- indium phosphide, (110) slab, d_slab = 6.2 Å: GW (G0W0@PBEsol) calculated smallest direct gap 2.071 eV; vs expt.: bulk InP (zincblende, F-43m): band gap 1.34 eV (300 K)
- SnSeTe [C2/m], (100) slab, d_slab = 5.8 Å: HSE (remark: doubtful) calculated smallest direct gap 0.644 eV
- CsClF6 [R-3]: GGA-PBEsol calculated smallest direct gap 3.495 eV
- β-germanium nitride: HSE calculated smallest direct gap 3.848 eV
- MgSbSe2Br [C2/m], (110) slab, d_slab = 11.3 Å: r²SCAN calculated smallest direct gap 1.982 eV
- lithium arsenide [P63/mmc], (0001) slab, d_slab = 7.8 Å: GW (G0W0@r2SCAN) calculated smallest direct gap 2.613 eV
- Cu2GaAsSe4 [I-42m], (100) surface, 14.2 Å film: N12-SX calculated smallest direct gap 0.553 eV
- BaPtTeO6 [P312], (11-20) surface, 5.3 Å film: HSE (remark: doubtful: the cells may differ in a second way, such as a distortion that only some of them made, so their differences needn't come from the stated change) calculated smallest direct gap 1.563 eV
- aluminum telluride [Cc]: DFT-LDA calculated smallest direct gap 1.476 eV; vs expt.: Al2Te3 (wurtzite, P63mc): optical gap 2.2 eV (300 K)
- In3GaP4 (indium gallium phosphide) [I-42m]: r²SCAN calculated smallest direct gap 1.253 eV; vs expt.: In0.75Ga0.25P (P63mc): band gap 1.6 eV (nanostructure, 10 K, photoluminescence assigned to band-to-band emission)
- Y6NiBr10 (yttrium nickel bromide) [P-1]: HISS calculated smallest direct gap 1.231 eV
- CdCs2GeTe4 [I-42m], (100) slab, d_slab = 9.0 Å: HSE calculated smallest direct gap 2.144 eV
- Be2ZnTe3 [Cc], (010) surface, 12.2 Å film: HSE calculated smallest direct gap 2.906 eV
- AlYCO [R-3m], (11-20) slab, d_slab = 3.4 Å: GGA-PBEsol calculated smallest direct gap 1.391 eV
- MgHg2Zn2Te5 [R3m]: AM05 calculated smallest direct gap 0.421 eV
- Cu2ZnBr4 (copper zinc bromide) [I-42m], (101) slab, d_slab = 10.0 Å: HSE calculated smallest direct gap 3.284 eV